Simulation summary

r2SCAN+rVV10 run on Mn2NbSi (Fm-3m, cubic) finished: volume = 12.3 Å³ per atom
r²SCAN run on BaAl2Ge (Pnma, orthorhombic) finished: volume = 24.9 Å³ per atom
r²SCAN run on BaZn4O5 (Pca21) finished: volume = 13.5 Å³ per atom
r²SCAN run on BaAlRhO4 (P2/c) finished: volume = 13.3 Å³ per atom
r²SCAN run on CaMn3O4 (P6_3mc, hexagonal) finished: volume = 13.9 Å³ per atom
r²SCAN run on SiO2 (Ibam, orthorhombic) finished: volume = 12.9 Å³ per atom; vs observed: SiO2 (P3121): volume = 12.58 Å³/atom (diffraction)
r²SCAN run on Ti3RuGa2Ge3 (P1, triclinic) finished: volume = 16.3 Å³ per atom
r²SCAN run on MgF2 (Cmcm, orthorhombic) finished: volume = 12.8 Å³ per atom; vs observed: MgF2 (P42/mnm): volume = 10.87 Å³/atom (diffraction)
r²SCAN run on Li3Co2As2Cl (I4/mmm, tetragonal), treated as non-magnetic finished: volume = 15.0 Å³ per atom
r²SCAN run on ScPt2Ga (Fm-3m, cubic) finished: volume = 16.1 Å³ per atom
r²SCAN run on CaNi5N4 (Pmm2, orthorhombic) finished: volume = 15.1 Å³ per atom
r²SCAN run on Li2Se (I4/mmm) finished: volume = 17.6 Å³ per atom; vs observed: Li2Se (Fm-3m): volume = 18.05 Å³/atom (diffraction)
r²SCAN run on Pd2AgZn3 (P4/mmm, tetragonal), treated as non-magnetic finished: volume = 14.5 Å³ per atom
r²SCAN run on Ba2Ca2Sb2O (I4/mmm) finished: volume = 30.5 Å³ per atom
r2SCAN+U run on Mn3Fe9O16 (Pm, monoclinic) finished: volume = 11.0 Å³ per atom
r2SCAN+rVV10 run on Cu2AsF (Cmcm, orthorhombic) finished: volume = 14.4 Å³ per atom
r2SCAN+rVV10 run on TaNb3V2Se16S2 (Pm, monoclinic) finished: volume = 21.0 Å³ per atom
r2SCAN+rVV10 run on CoC (R-3m, rhombohedral) finished: volume = 10.3 Å³ per atom
r²SCAN run on CrSi2 (Fddd, orthorhombic) finished: volume = 11.6 Å³ per atom; vs observed: CrSi2 (P6422): volume = 12.02 Å³/atom (diffraction)
r²SCAN run on hexagonal Ta2N (P-31m, trigonal), treated as non-magnetic finished: volume = 13.3 Å³ per atom
r²SCAN run on Sc2VN3 (Immm, orthorhombic) finished: volume = 10.5 Å³ per atom
r²SCAN run on Th3Mo2Os5 (R-3m) finished: volume = 19.2 Å³ per atom
r2SCAN+rVV10 run on NaMgAlIrO6 (C2) finished: volume = 12.3 Å³ per atom
r²SCAN run on Zn2Co3ReAsS7 (P-43m, cubic) finished: volume = 16.3 Å³ per atom